Calculated properties

Al1 P1 S4 [No. 112]
functional: PBE+D3(BJ)
remark: doubtful
c-axis lattice parameter: 8.667 angstrom

FeNiSi4 [R-3m]
functional: PET-OMat-S (machine-learned potential)
remark: without LO-TO splitting
highest Γ-point phonon frequency: 351 1/cm

rhombohedral GeSe [R3m]
functional: mBJ
hole effective mass mh* harmonically averaged over directions: 0.147 m_0

C2 Ca1 Ga2 [No. 10]
functional: r2SCAN+rVV10
average DOS within approximately ±0.2 eV of the Fermi level: 0.296 states/eV per atom

D022-TiGa₃
functional: GGA-PBE
average DOS within approximately ±0.2 eV of the Fermi level: 0.374 states/eV per atom
avg. Fermi velocity vF: 5.404 10⁵ m/s

Pt2 Si2 Th1 [No. 139], -3.6% biaxial strain in the (100) plane, other dimensions held
functional: PET-MAD-S 1.6 (machine-learned potential)
lowest zone-centre optic mode frequency (negative when imaginary): 71.41 1/cm

Y2Mn12GaGe11 [P6mm]
functional: GGA-PBE
formation energy from the elements: -0.3 eV/atom

Mo1 O6 Re1 Sr2 [No. 225]
functional: GGA-PBEsol
average DOS within approximately ±0.2 eV of the Fermi level: 0.340 states/eV per atom

2H-CuGaO₂, +3% biaxial strain in the (0001) plane
functional: WC
average volume per atom: 11 Å³/atom
measured: unstrained CuGaO2 (R-3m): volume 11.32 Å³/atom (diffraction)

As1 B6 P3 Sb2 [No. 6]
functional: GGA-PBEsol
ρ: 4.746 g/cc
average nearest-neighbor distance: 2.013 angstrom
a: 5.900 angstrom
unit cell dimension b: 3.395 angstrom
c-axis lattice parameter: 8.317 angstrom
lattice angle β of the conventional cell: 90.01 degrees

As2 Cl2 Sn1 V1 [No. 10]
functional: HSEsol
net magnetization: 0.2 Bohr magnetons per atom

LuCuNBr [P3m1]
functional: GGA-PBE
hole effective mass mh* harmonically averaged over directions: 2.045 m_0

Ba1 Mg1 Se1 Te1 [No. 160]
functional: GLLB-SC
hole effective mass mh* harmonically averaged over directions: 0.498 m_0

Fe1 Mn1 Ni1 Pd1 [No. 47]
functional: GGA-PBEsol
ρ: 9.221 g/cc
average nearest-neighbor distance: 2.582 angstrom
a: 3.610 angstrom
unit cell dimension b: 3.693 angstrom
c-axis lattice parameter: 3.727 angstrom
avg. NN distance at the Mn site (12 neighbors): 2.600 angstrom

O4 Sc1 Ta1 [No. 7], at 12 GPa
functional: GW (G₀W₀@PBEsol)
theoretical electronic band gap: 5.0 eV

ZrN [P63/mmc], -1% biaxial strain in the (0001) plane
functional: WC
theoretical electronic band gap: 0.0 eV
measured: unstrained ZrN (NaCl type, Fm-3m): band gap 0 eV (a metal, no gap)